{"formula": "AgCu2Ge", "sg": "Pm", "case": "on the lattice of AgCu2Sn", "xc": "DFT (PBE)", "density of states within about 0.2 eV of the Fermi energy [states/eV per atom]": 0.314}
{"formula": "InGaAlP3", "sg": "P3m1", "case": "-2.25% uniaxial strain along [1-100]", "xc": "PET-OMAD-S (machine-learned potential)", "ΔE vs. the undeformed cell [meV atom⁻¹]": 3.463, "uniaxial stress (+ tensile, − compressive) [GPa]": -2.223}
{"formula": "CaSrSn₂O₆", "sg": "Fm3̄m, #225", "xc": "PW91", "effective mass of electrons [m_0]": 0.19}
{"formula": "SbTaAs2Cl2", "sg": "P3m1", "case": "at 2 GPa", "xc": "PBE+D3(BJ)", "volume strain ε_V [%]": -4.789}
{"formula": "Cs₃KAg₂Sb₂", "sg": "Pm, #6", "case": "(001) biaxial strain, ε = +1.5%", "xc": "DFT (PBE)", "maximum distance from Cs to its first-shell neighbors [Å]": 4.786, "ε_⊥ (normal to the (001) plane) [%]": -1.877}
{"formula": "CsPt₂Se₃", "sg": "R3̄m, #166", "case": "pressure: 4 GPa", "xc": "HSE06@PBE", "computed minimum direct energy gap [eV]": 1.594}
{"formula": "rubidium graphite", "sg": "Fddd, #70", "case": "-1.5% [010] uniaxial strain", "experiment": "RbC8 (Fddd): a = 4.926, b = 8.532, c = 22.471 Å (X-ray diffraction, on the paper's own axes)", "xc": "r2SCAN meta-GGA", "a-axis length [Å]": 4.968, "lattice parameter b [Å]": 8.455, "c-axis lattice parameter [Å]": 22.59, "calculated density [g/cm³]": 2.541, "⟨d_NN⟩ [Å]": 1.605, "smallest first-neighbour distance of rubidium [Å]": 3.156}
{"formula": "Au₂PbPSb", "sg": "Amm2, #38", "case": "+1.2% [010] uniaxial strain", "xc": "PET-OMAD-S (machine-learned potential)", "volume per atom [Å³/atom]": 25}
{"formula": "ordered Hf₀.₅Zr₀.₅Se₂", "sg": "C2/m, #12", "case": "+4.5% shear, axes [010] and [001]", "xc": "PET-OMat-S+D3(BJ) (machine-learned potential)", "ΔE vs. the undeformed cell [meV atom⁻¹]": 6.961, "shear stress τ [GPa]": 2.038}
{"formula": "ordered Sn₁.₅Si₀.₅Pb₃", "sg": "R3m, #160", "xc": "DFT (PBEsol)", "computed bandgap energy [eV]": 0.0}
{"formula": "Hf₂TiWSi₈", "sg": "C222, #21", "xc": "PET-OMAD-S (machine-learned potential)", "bulk modulus B [GPa]": 153}
{"formula": "ordered MoS₀.₅Se₁.₅", "case": "atomically thin sheet, under an in-plane biaxial strain of +0.75%", "xc": "r2SCAN meta-GGA", "remark": "doubtful", "directionally averaged hole effective mass (harmonic mean) [m_0]": 3.154}
{"formula": "Ti4Co7Ge6", "sg": "Im-3m", "case": "-1% uniaxial strain along [111]", "xc": "DFT (PBEsol)", "computed bandgap energy [eV]": 0.0}
{"formula": "2H-copper indium oxide", "sg": "P6₃/mmc, #194", "xc": "r2SCAN meta-GGA", "single-crystal elastic constant C33 [GPa]": 349.6, "single-crystal elastic constant C44 [GPa]": 18.79, "ν_VRH": 0.371, "longitudinal acoustic velocity (polycrystalline average) [km/s]": 5.501, "transverse acoustic velocity v_T in polycrystalline form [km/s]": 2.490, "Debye temperature Θ_D from the average sound velocity [K]": 349.5}
{"formula": "PdAuSb", "sg": "P4/nmm", "xc": "MACE-MPA-0 (machine-learned potential)", "remark": "without LO-TO splitting", "highest-frequency Γ mode without LO–TO splitting [cm⁻¹]": 148}
{"formula": "ThSn₃", "sg": "Pm3̄m, #221", "case": "lattice parameters set to ThRh₃ values", "xc": "r2SCAN+SOC", "remark": "doubtful", "density of states within about 0.2 eV of the Fermi energy [states/eV per atom]": 0.575, "mean Fermi velocity ⟨v_F⟩ [10⁵ m/s]": 6.356}
{"formula": "Al₂AsBi", "sg": "P3m1, #156", "xc": "DFT (PBE)", "remark": "without LO-TO splitting", "highest-frequency Γ mode without LO–TO splitting [cm⁻¹]": 338}
{"formula": "InAl2N3", "sg": "P3m1", "xc": "DFT-LDA", "computed minimum direct energy gap [eV]": 1.328}
{"formula": "Al₂NP", "sg": "P3m1, #156", "case": "+2% equibiaxial strain in (0001), other strain components zero", "xc": "PET-MAD-S 1.6 (machine-learned potential)", "frequency of the lowest Γ-point optical mode (negative values denote imaginary frequencies) [cm⁻¹]": 170.4}
{"formula": "ordered Hf₀.₇₅Zr₀.₂₅Se₂", "sg": "P4̄m2, #115", "case": "pressure: 12 GPa", "xc": "DFT (PBE)", "a-axis length [Å]": 4.463, "c-axis lattice parameter [Å]": 12.87, "calculated density [g/cm³]": 8.154, "⟨d_NN⟩ [Å]": 2.613, "average Se-site bond length (10 nearest neighbors) [Å]": 3.025}
{"formula": "ordered NaCl₀.₈Br₀.₂", "sg": "R3̄m, #166", "case": "-2.25% equibiaxial strain in (0001), other strain components zero", "xc": "DFT (PBEsol)", "frequency of the lowest Γ-point optical mode (negative values denote imaginary frequencies) [cm⁻¹]": 54.00, "mean electronic dielectric constant ε_∞": 2.696, "direction-averaged n(0)": 1.642, "birefringence (n_e − n_o)": -0.005}
{"formula": "TaSi₃C₂Ge₂", "sg": "P3m1, #156", "xc": "SCAN", "density of states within about 0.2 eV of the Fermi energy [states/eV per atom]": 0.341}
{"formula": "lead hafnate", "sg": "P4mm, #99", "case": "lattice parameters set to PbTiO₃ values", "xc": "DFT (PBEsol)", "remark": "without LO-TO splitting", "highest-frequency Γ mode without LO–TO splitting [cm⁻¹]": 737}
{"formula": "GaB₂N₃", "sg": "Imm2, #44", "xc": "GW (G₀W₀@PBEsol)", "computed minimum direct energy gap [eV]": 4.572}